Computed values

When high-pressure clinoenstatite (magnesium metasilicate) (C2/c) (ε_biax = -2.25% in the (001) plane) is calculated with rigid-ion Morse (force field) (remark: doubtful: the cell's symmetry or starting geometry may have kept it from a lower structure), the volume is 10 Å³ per atom. Measurements on unstrained MgSiO3 (Pbca) find a volume of 10.41 Å³/atom (diffraction). When ScHf₃N₂S₂ (P3m1) is calculated with BEEF-vdW, the calculated bandgap is 0.0 eV. We ran LDA on zirconium disulfide (ZrS₂) (P6₃mc) and found that its calculated bandgap is 0.9 eV. Experimentally, ZrS2 (P-3m1) has a band gap of 1.82 eV. When ZrSi3Ge4 (R3m) is calculated with GGA-PBEsol, the volume is 23 Å³ per atom. We ran HSE on Hf3TiC4 (I4/mmm) and found that its calculated bandgap is 0.0 eV. We ran r²SCAN on Sc2Ag3 (I4/mmm) (at 2.5 GPa) and found that its change in cell volume is -2.498 %. When NbVO₅ (Ama2) is calculated with HSE, the compression modulus is 62 GPa. When Au5AgZn (P4/mmm) is calculated with PBEsol+D3(BJ), the N(E) within ~0.2 eV of E_F is 0.270 states/eV per atom. When ordered Ga₀.₃₇₅Al₀.₆₂₅ (Cmmm) is calculated with HSE (remark: doubtful: it relaxed to a cell whose proportions differ from the given one's by over 8%), the lowest q = 0 optical phonon frequency ν_opt (minus sign if imaginary) is 84.75 cm-1. We ran PBEsol+SOC on ordered In₀.₅Ga₀.₂₅Al₀.₂₅P (P3m1) (at a pressure of 4 GPa) and found that its volume is 22 Å³ per atom. We ran vdW-DF2 on Ti₂IrSi₂ (Immm) (remark: doubtful: the average over energy may be far from the value at the Fermi level itself, and can even change the other way) and found that its N(E) within ~0.4 eV of E_F is 0.826 states/eV per atom. We ran GGA-PBEsol on NaZnSeH (R3̄m) and found that its volume is 18 Å³ per atom.